DFT results

[SevenNet-l3i5 (machine-learned potential)] SiGe₅N₈ (space group #166): stiffness matrix element C44 = 137.0 GPa, Hill-averaged Poisson ratio = 0.230, HV (empirical estimate) = 22.89 GPa, longitudinal acoustic velocity (polycrystalline average) = 8.492 km/s, vt (polycrystal) = 5.027 km/s, θD from the mean sound velocity = 770.7 K
[MACE-MPA-0 (machine-learned potential)] CdZnSn2O6 (space group R3): stiffness matrix element C44 = 17.69 GPa, Hill-averaged Poisson ratio = 0.374, longitudinal acoustic velocity (polycrystalline average) = 5.125 km/s, vt (polycrystal) = 2.301 km/s, θD from the mean sound velocity = 331.5 K
[MACE-MPA-0 (machine-learned potential)] TaCu (space group P-6m2): stiffness matrix element C44 = 23.04 GPa, Hill-averaged Poisson ratio = 0.439, longitudinal acoustic velocity (polycrystalline average) = 3.444 km/s, vt (polycrystal) = 1.137 km/s, θD from the mean sound velocity = 155.4 K
[rev-vdW-DF2] MnBr₂ (space group #166) (remark: not the ground state): stiffness matrix element C44 = 5.84 GPa, maximum spin magnetic moment on a single atom = 4.404 Bohr magnetons, Hill-averaged Poisson ratio = 0.281 [experiment: MnBr2 (CdI2 type, P-3m1): ordered moment 5 μB (for Mn)]
[PBE] face-centered cubic Pt: stiffness matrix element C44 = 71.70 GPa, Hill-averaged Poisson ratio = 0.401, longitudinal acoustic velocity (polycrystalline average) = 3.877 km/s, vt (polycrystal) = 1.575 km/s, θD from the mean sound velocity = 212.4 K [experiment: C44 76.5 GPa (fcc), Poisson's ratio 0.39 (298 K), longitudinal speed of sound 3.96 km/s (polycrystal, 293 K), transverse speed of sound 1730 m/s (293 K), Debye temperature 234 K (fcc, bulk value)]
[PET-OMat-S+D3(BJ) (machine-learned potential)] Al₅P₃As₂ (space group #119): stiffness matrix element C44 = 57.59 GPa, Hill-averaged Poisson ratio = 0.275, HV (empirical estimate) = 6.586 GPa, longitudinal acoustic velocity (polycrystalline average) = 6.895 km/s, vt (polycrystal) = 3.842 km/s, θD from the mean sound velocity = 460.0 K
[PET-OMat-S (machine-learned potential)] CoAl₂ (space group #164): stiffness matrix element C44 = 47.28 GPa, Hill-averaged Poisson ratio = 0.307, longitudinal acoustic velocity (polycrystalline average) = 6.343 km/s, vt (polycrystal) = 3.345 km/s, θD from the mean sound velocity = 465.9 K
[GFN1-xTB (tight binding)] TaRu₁₁ (space group #155): stiffness matrix element C44 = 145.0 GPa
[SevenNet-l3i5 (machine-learned potential)] CrMoCSi (space group R3m): stiffness matrix element C44 = 44.38 GPa, Hill-averaged Poisson ratio = 0.392, longitudinal acoustic velocity (polycrystalline average) = 6.276 km/s, vt (polycrystal) = 2.644 km/s, θD from the mean sound velocity = 388.6 K
[optB88-vdW] fcc Pd: stiffness matrix element C44 = 60.64 GPa [experiment: C44 71.6 GPa (fcc)]
[vdW-DF-cx] W (space group Im-3m): stiffness matrix element C44 = 155.6 GPa, Hill-averaged Poisson ratio = 0.292, longitudinal acoustic velocity (polycrystalline average) = 5.315 km/s, vt (polycrystal) = 2.882 km/s, θD from the mean sound velocity = 380.8 K [experiment: C44 152 GPa (cubic, single crystal), Poisson's ratio 0.28 (bulk), longitudinal speed of sound 5.18 km/s (ultrasonic), transverse speed of sound 2870 m/s (bcc), Debye temperature 384 K (bcc, 0 K, from elastic constants)]
[MACE-MPA-0 (machine-learned potential)] AlB₂P₂Sb (space group #156), in the AlB₂P₂As lattice: stiffness matrix element C44 = 31.35 GPa, Hill-averaged Poisson ratio = 0.408, longitudinal acoustic velocity (polycrystalline average) = 7.183 km/s, vt (polycrystal) = 2.826 km/s, θD from the mean sound velocity = 386.2 K
[LDA] BiSbTe3 (space group R3m): stiffness matrix element C44 = 36.52 GPa
[PET-OMat-S (machine-learned potential)] Ti₂Pt₂GeSi (space group #115): stiffness matrix element C44 = 83.18 GPa, Hill-averaged Poisson ratio = 0.322, longitudinal acoustic velocity (polycrystalline average) = 5.105 km/s, vt (polycrystal) = 2.617 km/s, θD from the mean sound velocity = 336.2 K
[MACE-MPA-0 (machine-learned potential)] Zn3InScO6 (space group R3m): stiffness matrix element C44 = 42.01 GPa, Hill-averaged Poisson ratio = 0.340, longitudinal acoustic velocity (polycrystalline average) = 6.014 km/s, vt (polycrystal) = 2.959 km/s, θD from the mean sound velocity = 421.6 K
[SevenNet-l3i5 (machine-learned potential)] TaNbC (space group #156): stiffness matrix element C44 = 75.76 GPa, Hill-averaged Poisson ratio = 0.332, longitudinal acoustic velocity (polycrystalline average) = 5.640 km/s, vt (polycrystal) = 2.830 km/s, θD from the mean sound velocity = 390.4 K
[PBE] B2 RuGa (space group #221): stiffness matrix element C44 = 110.1 GPa, Hill-averaged Poisson ratio = 0.304, longitudinal acoustic velocity (polycrystalline average) = 5.636 km/s, vt (polycrystal) = 2.989 km/s, θD from the mean sound velocity = 413.7 K
[PET-OMat-S (machine-learned potential)] TiSn₃S₄Te₄ (space group #160): stiffness matrix element C44 = 1.33 GPa
[MACE-MPA-0 (machine-learned potential)] RhCo₄ (space group #139): stiffness matrix element C44 = 145.1 GPa, Hill-averaged Poisson ratio = 0.289, longitudinal acoustic velocity (polycrystalline average) = 6.035 km/s, vt (polycrystal) = 3.288 km/s, θD from the mean sound velocity = 480.6 K
[PET-OMat-S (machine-learned potential)] Ti3Hf2C2N3 (space group R3m): stiffness matrix element C44 = 170.7 GPa, Hill-averaged Poisson ratio = 0.228, longitudinal acoustic velocity (polycrystalline average) = 7.371 km/s, vt (polycrystal) = 4.377 km/s, θD from the mean sound velocity = 653.2 K
[SevenNet-0 (machine-learned potential)] Sr2IrSnO6 (space group P4/mmm): stiffness matrix element C44 = 51.57 GPa
[PET-OMat-S (machine-learned potential)] MnRuGa₂ (space group #123): stiffness matrix element C44 = 53.15 GPa, Hill-averaged Poisson ratio = 0.322, longitudinal acoustic velocity (polycrystalline average) = 4.520 km/s, vt (polycrystal) = 2.316 km/s, θD from the mean sound velocity = 320.4 K
[MACE-MPA-0 (machine-learned potential)] YScFe₂O₆ (space group #164): stiffness matrix element C44 = 89.32 GPa
[PET-OMat-S (machine-learned potential)] Cd₅HgTe₆ (space group #156): stiffness matrix element C44 = 11.01 GPa
[PBEsol] simple cubic Bi: stiffness matrix element C44 = 4.64 GPa, Hill-averaged Poisson ratio = 0.351 [experiment: Bi (R-3m): Poisson's ratio 0.33 (polycrystal, 295 K)]
[MACE-MPA-0 (machine-learned potential)] Co₂PI (space group #166): stiffness matrix element C44 = 22.43 GPa, Hill-averaged Poisson ratio = 0.307, longitudinal acoustic velocity (polycrystalline average) = 4.341 km/s, vt (polycrystal) = 2.291 km/s, θD from the mean sound velocity = 301.1 K
[MACE-MPA-0 (machine-learned potential)] LaIn₆ (space group #125): stiffness matrix element C44 = 10.93 GPa, Hill-averaged Poisson ratio = 0.379, longitudinal acoustic velocity (polycrystalline average) = 2.984 km/s, vt (polycrystal) = 1.318 km/s, θD from the mean sound velocity = 146.1 K
[PBE] hexagonal Gd₂O₃: stiffness matrix element C44 = 68.56 GPa, maximum spin magnetic moment on a single atom = 6.772 Bohr magnetons, Hill-averaged Poisson ratio = 0.363, longitudinal acoustic velocity (polycrystalline average) = 4.734 km/s, vt (polycrystal) = 2.195 km/s, θD from the mean sound velocity = 302.1 K [experiment: Gd2O3 (C2/m): Debye temperature 362 K (polycrystal, from elastic constants, sonic resonance); Gd2O3 (cubic, Ia-3): Poisson's ratio 0.276 (293 K)]
[SevenNet-l3i5 (machine-learned potential)] Ti₃Cr₃Al₂C₄ (space group #164): stiffness matrix element C44 = 70.91 GPa
[MACE-MPA-0 (machine-learned potential)] CoInCu (space group P3m1): stiffness matrix element C44 = 37.08 GPa, maximum zone-centre vibrational frequency of the computational cell = 217.0 cm⁻¹
[MACE-MPA-0 (machine-learned potential)] Fe₅Co₂Ni₃ (space group #123): stiffness matrix element C44 = 99.51 GPa
[r²SCAN] fluorite-type CoSi₂ (space group #225): stiffness matrix element C44 = 101.3 GPa, Hill-averaged Poisson ratio = 0.325, longitudinal acoustic velocity (polycrystalline average) = 7.691 km/s, vt (polycrystal) = 3.917 km/s, θD from the mean sound velocity = 562.9 K [experiment: C44 84 GPa (single crystal, 298 K, ultrasonic), Debye temperature 520 K (calorimetric, low-temperature specific heat)]